CoNiTe2 [P-3m1], uniaxially strained by +2% along [0001] by DFT-PBE (remark: without LO-TO splitting) -> ω_max(Γ) 185 1/cm
Mg3Hg5O8 [Pm] by DFT-PBEsol (remark: doubtful: it includes the strain energy of another functional's geometry) -> heat of formation -1.14 eV/atom
VRu5Co4 [P4/mmm] by PET-OMat-S (machine-learned potential) -> C11 208.2 GPa, C12 255.3 GPa, C13 182.7 GPa, C33 290.3 GPa, C44 116.3 GPa
V2Se3Te, sheet by DFT-PBE (remark: doubtful) -> ionisation energy 5.04 eV
niobium(IV) oxide (NbO2) [Imma] by DFT-PBEsol -> density of states within about 0.4 eV of the Fermi energy 0.234 states/eV per atom
TiWS2Se2 [P3m1] by r²SCAN+D3(BJ) -> heat of formation -1.02 eV/atom
AuCu3-type YIn3 by DFT-PBEsol -> calculated band gap 0.00 eV; vs experiment: band gap 0 eV (a metal, no gap)
InGaAl2O6 [Pm] by PBEsol+D3 -> calculated minimum direct energy gap 1.958 eV
Sn2Ge7C3 [P3m1] by MACE-MPA-0 (machine-learned potential) (remark: without LO-TO splitting) -> ω_max(Γ) 701 1/cm
La2FeAlO6 [R-3] by DFT-PBEsol (remark: doubtful) -> net spin moment 0.10 μ_B/atom
rock-salt CsCl [Fm-3m], at 3 GPa by DFT-r2SCAN (remark: doubtful) -> calculated band gap 5.60 eV; vs experiment: CsCl (CsCl type, Pm-3m) at ambient pressure: band gap 8.3 eV (mostly low-temperature values)
ScAlN2 [P3m1], +2.4% uniaxial strain along [11-20] by DFT (LDA) -> average high-frequency dielectric constant 5.965